compound	space group	system	functional	remark	result	measured
4H-SiC	-	-	DFT-PBEsol	-	calculated direct band gap 3.247 eV	SiC (cubic, F-43m): smallest direct gap 6.0 eV (300 K)
FePbF6	Fm-3m	-	MS-PBEl	-	near-Fermi-level density of states (DOS, window half-width ≈ 0.2 eV) 0.109 states/eV per atom; near-EF spin polarization -43.48 %; maximum atom-resolved spin moment 4.008 μB	-
Na2GeBr2Cl2	Cmmm	+2% uniaxial strain along [010]	PET-OMat-S (machine-learned potential)	-	mean atomic volume 28.5 Å³ per atom	-
TiS	P-6m2	-	DFT (LDA)	without LO-TO splitting	highest optical phonon frequency at Γ 398 cm^-1	-
K2TeS3	Cc	-	DFT-HSE06	-	calculated E_gap 3.19 eV	-
Si3GeS4Se4	P1	-	SCAN	doubtful: it includes the strain energy of another functional's geometry	formation energy -0.55 eV atom⁻¹	-
Cs2Li4Br3Cl3	I222	-	DFT (LDA)	-	alloy formation enthalpy from the P-4m2 parent compounds CsLi2Br3 and CsLi2Cl3 4.116 meV/atom	-
KNaCdTe2	I-4m2	-	WC	-	calculated direct band gap 0.956 eV	-
KLiZnTe2	Cm	-	DD-r²SCANH	-	calculated E_gap 2.25 eV	-
InSnSb	F-43m	-	DFT-HSE06	-	mean atomic volume 32.4 Å³ per atom	-
Li2SnGeTe4	Fmm2	-	DFT-PBEsol	doubtful: it relaxed to a cell whose proportions differ from the given one's by over 8%	bulk modulus 20 GPa	-
HfMo3N4	Pm-3m	-	PET-OMat-S (machine-learned potential)	-	G_Hill 111.1 GPa; E_VRH 299.2 GPa; elastic constant C11 601.5 GPa; elastic constant C12 186.2 GPa; elastic constant C44 71.11 GPa; VRH Poisson's ratio 0.346	-
MgBeSi2P4	I-4	-	DFT-PBEsol	-	mh* (harmonic average over directions) 0.368 m_e; G_Hill 46.00 GPa; E_VRH 117.1 GPa; highest zone-center phonon frequency of the computed cell 523.7 cm^-1; VRH Poisson's ratio 0.273; polycrystalline longitudinal elastic wave velocity vl 7.866 km s⁻¹	-
Ga4BSb5	Imm2	-	PET-OMAD-S (machine-learned potential)	-	bulk modulus 55 GPa	-
Al3NPAs	Imm2	under uniaxial strain of +1% in the [010] direction	DFT-r2SCAN	-	d_max from N to its first coordination shell 2.041 angstrom; avg. transverse strain εT -0.306 %	-
ferroelectric orthorhombic ZrO2	-	-	MN12-SX	-	calculated direct band gap 5.966 eV	ZrO2 (monoclinic, P21/c): smallest direct gap 5.3 eV (electron energy loss spectroscopy)
Zr2AlIn	I4/mmm	-	DFT (LDA)	-	mean atomic volume 19.6 Å³ per atom	-
Ga2InN2Sb	Cm	-	DFT-PBEsol	without LO-TO splitting	highest optical phonon frequency at Γ 573 cm^-1	-
ScNiAl	P-62m	-	PET-OMat-S (machine-learned potential)	-	formation energy -0.65 eV atom⁻¹	-
CsYSe2	R3m	-	PET-OMat-S (machine-learned potential)	-	elastic constant C44 16.13 GPa; VRH Poisson's ratio 0.264; polycrystalline longitudinal elastic wave velocity vl 3.515 km s⁻¹; S-wave velocity of the polycrystalline material 1.990 km s⁻¹; elastic Debye temperature θD 205.2 K	-
As3AlN3Sb	Cm	-	DFT-r2SCAN	without LO-TO splitting	highest optical phonon frequency at Γ 795 cm^-1	-
HfZn5	Cmmm	-	DFT-r2SCAN	-	near-Fermi-level density of states (DOS, window half-width ≈ 0.2 eV) 0.325 states/eV per atom	-
HfZrAu4Cu2Zn4	C2/m	-	r²SCAN+SOC	doubtful: the cell and its end members may not have kept one structure	alloy formation enthalpy from the P-3m1 parent compounds ZrAu2CuZn2 and HfAu2CuZn2 0.315 meV/atom	-
TeSe2	C2/m	-1.5% biaxial strain in the (100) plane	rev-vdW-DF2	doubtful: the result may have an error that comes from the set-up or the analysis	out-of-plane strain normal to (100) 1.280 %	-
Mg2LaAg	F-43m	-	PET-OMAD-S (machine-learned potential)	-	mean atomic volume 24.4 Å³ per atom	-
HfRu2In	Fm-3m	-	TM	-	mean atomic volume 16.4 Å³ per atom	-
BaPdGe3	I4mm	-	DFT-r2SCAN	-	density 7.033 g/cm^3; average distance from each atom to its closest neighbor 2.728 angstrom; unit cell dimension a 4.581 angstrom; length of lattice vector c 10.39 angstrom; ⟨d⟩ from the Pd site to its 5 NNs 2.553 angstrom	a = 4.551 Å (single crystal, single-crystal X-ray diffraction)
Au5In	R32	-	DFT-HSE06	-	formation energy -0.10 eV atom⁻¹	-
V6GaSb	Pm-3	-	WC	-	calculated E_gap 0.00 eV	-
Bi3SbSe2Te4	R3m	-	rVV10	doubtful: the gap is so narrow that the bands may be inverted	mh* (harmonic average over directions) 0.118 m_e	-
Hf2ZrCN2	Fmmm	-	DFT-r2SCAN	-	mean atomic volume 12.1 Å³ per atom	-
Cr5W	C2/m	-	DFT-r2SCAN	-	near-Fermi-level density of states (DOS, window half-width ≈ 0.2 eV) 0.594 states/eV per atom	-